Computed values

the CuAu-type NaBi(110) surface (7.2 Å thick film) was studied in AM05, where its workfunction equals 3.4 eV.
Experimentally, CrSi2 (C40, P6222) has a work function of 3.9 eV. the C40 CrSi2(0001) surface (space group P6222) (6.4 Å thick film) was studied in r2SCAN (remark: doubtful), where its workfunction equals 4.2 eV.
Within RPBE, the (001) surface of HfTi2N3 (space group Immm) (4.6 Å film) is found to have a workfunction of 3.0 eV.
Within LDA, a sheet of ZrSiTe (space group P4/nmm) (1 layer) (remark: doubtful) is found to have a workfunction of 4.9 eV.
Experiment gives NiSi (Pnma) a work function of 4.82 eV. the B31 NiSi(100) surface (7.8 Å thick film) was studied in PBE, where its workfunction equals 4.8 eV.
the PdNiSi2(010) surface (space group P21/m) (10.2 Å thick film) was studied in PBE, where its workfunction equals 4.6 eV.
An ultrathin sheet of SnZnTe2 (space group R3m) (layer count 3) was studied in LDA (remark: doubtful), where its workfunction equals 5.9 eV.
The (001) surface of TaNb4N5 (space group I4/m) (4.3 Å film) was studied in PBE, where its workfunction equals 3.0 eV.
Within PBEsol, the D019 Ti3Ga(0001) surface (space group P63/mmc) (11.5 Å thick film) is found to have a workfunction of 4.2 eV.
Within PBE, the Ti5C2N3(100) surface (space group C2/m) (4.4 Å thick film) is found to have a workfunction of 4.4 eV.
A (111) film of Ta (about 13 Å thick, with Au for the outermost Ta) was studied in PBEsol, where its workfunction equals 4.7 eV.
Within PBE, the GaAlSbBi(11-20) surface (space group R3m) (6.7 Å thick film) is found to have a workfunction of 4.5 eV.
When InSe (R3m) is measured, the work function is 4.5 eV ((001) face, XPS secondary-electron cutoff). The (110) surface of rock-salt InSe (space group Fm-3m) (4.2 Å film) was studied in PBE, where its workfunction equals 4.9 eV.
Within PBE, the hexagonal PtPb(10-10) surface (15.2 Å thick film) is found to have a workfunction of 4.0 eV.
the ScAu3(0001) surface (space group P63/mmc) (9.6 Å thick film) was studied in LDA, where its workfunction equals 4.7 eV.
the W2B(101) surface (space group I4/mcm) (7.2 Å thick film) was studied in PBEsol, where its workfunction equals 4.4 eV.
A P_Se center in a sheet of FeSe (25% P substitution) was studied in PBE (remark: doubtful), where its workfunction equals 4.5 eV.
Within r2SCAN, a (001)-oriented film of NbC (~9 Å thick) is found to have a workfunction of 3.5 eV.
Within LDA, the (110) surface of LiSc2Pt (space group Fm-3m) (9.2 Å film) is found to have a workfunction of 3.9 eV.
Within WC, a (001)-oriented film of ScN (~11 Å thick) is found to have a workfunction of 3.6 eV.
the BaMnGe(100) surface (space group P4/nmm) (9.9 Å thick film) was studied in LDA (remark: doubtful: this method may have relaxed the cell to another structure than the given one), where its workfunction equals 2.8 eV.
the Ni3Sn(100) surface (space group Pmmn) (8.6 Å thick film) was studied in r2SCAN, where its workfunction equals 4.8 eV.
the ordered WSi1.5Ge0.5(010) surface (space group Amm2) (6.9 Å thick film) was studied in PBE, where its workfunction equals 4.3 eV.
Within r2SCAN, the CoCu2(110) surface (space group C2/m) (9.4 Å thick film) is found to have a workfunction of 4.2 eV.